compound; space group; theory; remark; cell volume per atom [Å³ per atom]; observed
ordered In0.875Ga0.125Se; R3m; PET-MAD-S 1.6+D3(BJ) (machine-learned potential); -; 28.6; -
Ba5Nb3O15Ta; P3m1; MACE-MPA-0 (machine-learned potential); -; 15.0; -
ordered In0.5Al0.5S; C2/m; DFT (LDA); -; 23.7; -
S6Y5; C2/m; PET-MAD-S 1.6 (machine-learned potential); -; 22.9; -
As2MgSb2Si2Zn; C2; PBEsol+U; -; 25.3; -
CdZn3S3Te; Imm2; DFT-r2SCAN; -; 23.1; -
Lu2NbO8V; I-4m2; WC; -; 13.3; -
BiGaIr2Nb2; I-42d; DFT-PBEsol; -; 19.2; -
Ba2Cu2Se2Te; P-1; DFT-PBEsol; doubtful: it relaxed to a cell whose proportions differ from the given one's by over 8%; 27.7; -
Cs2AlF5 (cesium pentafluoroaluminate); P4/mmm; DFT (LDA); -; 18.5; Cs2AlF5 (Pmn21): volume = 19.29 Å³/atom (295 K, diffraction)
Na4H4ClF7; Cm; DFT-r2SCAN; -; 11.8; -
CuSn4; Ccce; PET-OMAD-S (machine-learned potential); -; 23.3; -